ThSiO4 (space group I41/amd) by HSE -> calculated least direct gap 7.03 eV
rhombohedral B<sub>2</sub>CaO<sub>6</sub>Sn (space group R-3) by HSE -> calculated least direct gap 6.24 eV
triclinic Br<sub>4</sub>SeW (space group P-1) by HSE -> calculated least direct gap 2.07 eV
trigonal Sb<sub>2</sub>SeTe<sub>2</sub> (space group P-3m1) by HSE -> calculated least direct gap 0.45 eV [experimental value: Sb2SeTe2 (R-3m): band gap 0.34 eV (296 K, optical transmission)]
KMgAlF6 (space group P4mm) by HSE -> calculated least direct gap 8.92 eV
tetragonal CaO<sub>4</sub>SrV (space group P4/nmm) by r²SCAN+U -> calculated least direct gap 1.00 eV
orthorhombic AsSmTe (space group Pnma) by r²SCAN+rVV10 (remark: 4f levels left out) -> calculated least direct gap 0.31 eV
monoclinic CaCuS<sub>3</sub>Sc (space group P2<sub>1</sub>/m) by HSEsol -> calculated least direct gap 1.36 eV, density 3.57 g/cm³, energy above competing phases -1 meV/atom
rhombohedral F<sub>3</sub>PbTl (space group R-3c) by r²SCAN+rVV10 -> calculated least direct gap 3.50 eV
Ba2TiO4 (space group I4/mmm) by HSE -> calculated least direct gap 3.47 eV
monoclinic Cl<sub>4</sub>MgMn (space group P2/c) by r²SCAN+U -> calculated least direct gap 4.57 eV
rhombohedral CrFe<sub>3</sub>O<sub>6</sub> (space group R3) by r²SCAN+U -> calculated least direct gap 2.14 eV